| Formula | Case | Method | Remark | Result | experiment |
|---|---|---|---|---|---|
| anatase-type TiO2 with Hf occupying 1 of the Ti sites in 8 formula units | (001) film at +2% biaxial strain, space group P2, the ideal anatase cell's axes a ≤ b | r2SCAN+rVV10 | not checked against measurements | unit cell parameter a 3.876 Å; lattice parameter b 3.876 Å; c-axis length 9.421 Å; formula unit volume V_fu 35.38 Å³; largest cell-angle deviation Δθ_max from 90° 0.2 degrees | - |
| wurtzite AlN with Sc on 25% of the cation sites | (0001) film at +2% biaxial strain, one quasi-random Al36Sc12N48 cell | PBEsol | not checked against measurements | a lattice parameter 3.291 Å; unit-cell parameter c 4.864 Å | - |
| wurtzite AlN with Ca on 16.7% of the cation sites and Zr on 16.7% of the cation sites | (0001) film at -1% biaxial strain, one quasi-random Al32Ca8Zr8N48 cell | r2SCAN | not checked against measurements | a lattice parameter 3.277 Å; unit-cell parameter c 5.213 Å | - |
| A15 Mo3Ir | - | RPBE | the lattice has imaginary phonons at 295 K in one or more functionals | unit-cell parameter a 5.0112 Å | a = 4.97 Å (experimental value quoted from ICSD 600761) |
| polar orthorhombic (Pca21) Hf0.5Zr0.5O2 with Y on 12.5% of the cation sites and compensating vacancies on 3.12% of the O sites | (111) film at -2% biaxial strain, one quasi-random Hf14Zr14Y4O62 cell | r2SCAN+rVV10 | not checked against measurements | a lattice parameter 5.207 Å; lattice constant b 5.054 Å; unit-cell parameter c 5.112 Å | - |
| wurtzite GaN with Lu on 33.3% of the cation sites | stress-free, one quasi-random Ga32Lu16N48 cell | HSE06 | not checked against measurements | a lattice parameter 3.372 Å; unit-cell parameter c 5.279 Å | - |
| wurtzite AlN doped with 25% La on the cation sites, with the dopants aligned in continuous columns along the c axis | stress-free, Al36La12N48 cell | r2SCAN | not checked against measurements | a lattice parameter 3.315 Å; unit-cell parameter c 5.283 Å | - |
| wurtzite-structure GaN with 16.7% of its cation sites occupied by B | (0001) film at +3% biaxial strain, one quasi-random Ga40B8N48 cell | LDA | not checked against measurements | a lattice parameter 3.140 Å; unit-cell parameter c 4.913 Å | - |
| NaCl-type AlN with Y substituting 50% of the cations | stress-free, one quasi-random Al24Y24N48 cell | PBEsol | not checked against measurements | a lattice parameter 4.565 Å | - |
| layered hexagonal AlN doped with 16.7 cat% In, held flat | stress-free, one quasi-random Al40In8N48 cell | r2SCAN+rVV10 | not checked against measurements | a lattice parameter 3.356 Å; unit-cell parameter c 4.327 Å | - |
| Al0.67Sc0.33N with dual cation substitution by Zn (4.17%) and Ti (4.17%) in the layered-hexagonal (h-BN-type) phase, layers held planar | stress-free, one quasi-random Al28Sc16Ti2Zn2N48 cell | PBEsol | not checked against measurements | a lattice parameter 3.445 Å; unit-cell parameter c 4.289 Å | - |
| AlN with dual cation substitution by Ca (12.5%) and Hf (12.5%) in the layered-hexagonal (h-BN-type) phase, layers held planar | stress-free, one quasi-random Al36Ca6Hf6N48 cell | r2SCAN+rVV10 | not checked against measurements | a lattice parameter 3.426 Å; unit-cell parameter c 4.348 Å | - |
| zinc blende GaN with Mg on 8.33% of the cation sites and Zr on 8.33% of the cation sites | stress-free, one quasi-random Ga40Mg4Zr4N48 cell | LDA | not checked against measurements | a lattice parameter 4.513 Å | - |
| (Al, Ta) co-doped rutile TiO2 with 1 Al and 1 Ta on Ti sites in 8 formula units | lowest arrangement found, (110) film clamped to the lattice of MoO2, space group Cm, the ideal rutile cell's axes a ≤ b | r2SCAN+rVV10 | not checked against measurements; for one orientation of the dopants | unit cell parameter a 4.736 Å; lattice parameter b 4.736 Å; c-axis length 2.781 Å; formula unit volume V_fu 31.14 Å³; largest cell-angle deviation Δθ_max from 90° 3.1 degrees | - |
| Pca21 Sr:ZrO2 (6.25% Sr on the cation sublattice, 3.12% compensating V_O on the O sublattice, dopants filling adjacent (001) cation planes in sequence) | stress-free, Zr30Sr2O62 cell | r2SCAN | not checked against measurements | a lattice parameter 5.289 Å; lattice constant b 5.099 Å; unit-cell parameter c 5.147 Å | - |
| layered hexagonal AlN (layers constrained to be planar) with 16.7% of the cations replaced by Y atoms that fill adjacent basal planes one after another | stress-free, Al40Y8N48 cell | r2SCAN | not checked against measurements | a lattice parameter 3.454 Å; unit-cell parameter c 4.290 Å | - |